Computed values

| formula | symmetry | case | functional | remark | computed energy gap [eV] | measured |
|---|---|---|---|---|---|---|
| BaV6O11 | P63/mmc | - | r2SCAN+rVV10 | - | 0.0 | - |
| Ba1 F4 Ni1 | #36 | - | HSEsol | - | 6.0 | - |
| Hg1 In2 Se4 | #82 | - | HSE06+D3 | - | 1.5 | band gap = 1.45 eV |
| half-Heusler DyNiSb | - | - | PBE0 | 4f levels left out | 1.0 | band gap = 0.13 eV (quoted experiment) |
| Cr2 Hg1 S4 | #227 | r²SCAN-relaxed geometry | HSE06 | - | 1.0 | optical gap = 1.4 eV (spinel, 298 K) |
| Cl3 Hg1 Tl1 | #62 | at the r2SCAN+rVV10 geometry | QSGW with the vertex | - | 4.8 | band gap = 2.74 eV (single crystal, 292 K, optical absorption edge) |
| half-Heusler HfNiSn | F-43m | - | HSE06, corrected for spin-orbit coupling | - | 0.4 | band gap = 0.49 eV (roughly, above 200 K, from the activation of conduction, on a single crystal) |
| SbTeI | C2/m | - | r2SCAN0 | - | 2.0 | SbTeI (phase not stated): optical gap = 1.25 eV (along c, light polarised E parallel to c) |
| As2 In2 Sr1 | #194 | - | r2SCAN0 | - | 1.1 | - |
| antifluorite K2O | #225 | - | HSE06 | - | 3.1 | - |
| B4 Fe3 Gd1 O12 | #155 | - | BLYP | - | 0.9 | - |
| LBO (LiB3O5) | - | - | HSE06 | - | 8.3 | band gap = 7.78 eV (298 K, direct) |
| Ga1 K1 Se4 Sn1 | #23 | at the r2SCAN+rVV10 geometry | QSGW with the vertex | - | 3.4 | Ga1 K1 Se4 Sn1 (γ, cubic, Pa-3): band gap = 2.1 eV |
| Ba2 In1 Se5 Sm1 | #36 | at the r2SCAN+rVV10 geometry | DD-RSH-CAM | 4f levels left out | 2.4 | - |
| Cl4 Zr1 | #13 | - | vdW-DF3-opt2 | - | 3.4 | - |
| beta-Nb3Br8 | - | - | MS2 | - | 0.6 | optical gap = 0.37 eV (layer-dimerized low-temperature phase, single crystal, FTIR transmission spectroscopy) |
| wurtzite CdS | #186 | at the r2SCAN+rVV10 geometry | evGW0 | - | 2.6 | band gap = 2.5 eV (wurtzite) |
| rocksalt YbAs | - | - | HSE06 | - | 0.0 | band gap = 0 eV (a metal, no gap) |
| alpha-CsCl | Pm-3m | on the r2SCAN+rVV10 structure | DD-r2SCANH with spin-orbit coupling | - | 8.4 | band gap = 8.3 eV |
| Cs2 Sb1 | #62 | at the r2SCAN+rVV10 geometry | r2SCAN with spin-orbit coupling | - | 0.6 | - |
| Br2 Fe1 | #164 | - | revTPSS | - | 0.8 | - |
| hexagonal perovskite Ba5Ta4O15 | - | - | PBEsol | - | 3.1 | band gap = 3.9 eV (layered perovskite type, powder) |
| Fe1 I2 | #164 | structure optimized with r2SCAN+rVV10+U | G0W0@HSE06 | - | 3.1 | - |
| scacchite (MnCl2) | R-3m | - | r2SCANh | - | 4.2 | - |
| marcasite-type FeSe2 | Pnnm | - | HSEsol | - | 1.9 | band gap = 0.9 eV |
| zincblende ZnS | - | - | PBEsol | - | 2.1 | band gap = 3.54 eV (zincblende, 300 K, direct) |
| Cd2 O4 Sn1 | #55 | r²SCAN-relaxed geometry | G0W0@HSE06 | - | 2.6 | - |
| Bi1 Cu1 O1 Se1 | #129 | - | vdW-DF3-opt2 | - | 0.3 | band gap = 0.82 eV (powder, infrared diffuse reflectance) |
| rhombohedral Zn2GeO4 | - | r²SCAN-relaxed geometry | LAK | - | 2.8 | band gap = 4.68 eV |
| Ag2 O2 Pd1 | #71 | r²SCAN-relaxed geometry | CAM-B3LYP | - | 4.1 | - |
| rock-salt CsF | Fm-3m | - | r2SCANh | - | 7.1 | band gap = 9.8 eV (single crystal, direct) |
| omeiite (OsAs2) | Pnnm | on the r2SCAN structure | G0W0@r2SCAN | - | 1.0 | optical gap = 0.9 eV (at 300 K, by optical reflection, on a polycrystal) |